## rhombohedral Bi2O2Pd3 (space group R-3m, #166)
SevenNet-l3i5 (machine-learned potential) results
elastic constant C44: 28.93 GPa
Poisson's ratio (Hill average): 0.384
longitudinal speed of sound in a polycrystal: 3.463 km/s
transverse speed of sound in a polycrystal: 1.503 km/s
elastic Debye temperature: 189.4 K

## cubic elemental rubidium (space group Im-3m, #229)
PBE+D4 results
elastic constant C44: 2.11 GPa
Poisson's ratio (Hill average): 0.354
measured: C44 = 1.71 GPa (cubic, single crystal, 170 K), Poisson's ratio = 0.3 (bcc, 298 K)

## wurtzite GaN (space group P63mc)
PET-MAD-S 1.6 (machine-learned potential) results
elastic constant C44: 93.83 GPa
Poisson's ratio (Hill average): 0.257
Vickers hardness (empirical estimate): 16.54 GPa
longitudinal speed of sound in a polycrystal: 7.399 km/s
transverse speed of sound in a polycrystal: 4.233 km/s
elastic Debye temperature: 622.7 K
measured: C44 = 101 GPa (wurtzite), Poisson's ratio = 0.255 (isotropic average of measured elastic constants), Knoop hardness = 10.8 GPa (wurtzite, 300 K), longitudinal speed of sound = 7.799 km/s (single crystal, average of measured single-crystal elastic constants), transverse speed of sound = 4.44 km/s (from the single-crystal elastic constants), Debye temperature = 600 K (298 K)

## Pd2ZnBi (space group Fm-3m), on the lattice of Pd2AgBi
DFT-PBEsol results
elastic constant C44: 3.07 GPa
Poisson's ratio (Hill average): 0.476
longitudinal speed of sound in a polycrystal: 3.196 km/s